Calculated properties

Task: estimate the hybrid DFT (HSE06) result for HfZrSe2S4 (Pm).
Answer: calculated band gap 1.14 eV

Q: What does hybrid DFT (HSE06) give for YBr4O(ClO2) (P-1)?
A: The calculated band gap is 2.90 eV.

Q: What does DFT (r2SCAN) give for LuAuSi (P-6m2, hexagonal)?
A: The calculated band gap is 0.00 eV.

In the lab, Sn3(PO4)F3 (R3) shows an optical gap of 4.31 eV (at room temperature, by diffuse reflectance, on a powder).
Q: What does DD-r2SCANH with spin-orbit coupling give for Sn3(PO4)F3 (R3, rhombohedral)?
A: The calculated band gap is 6.12 eV.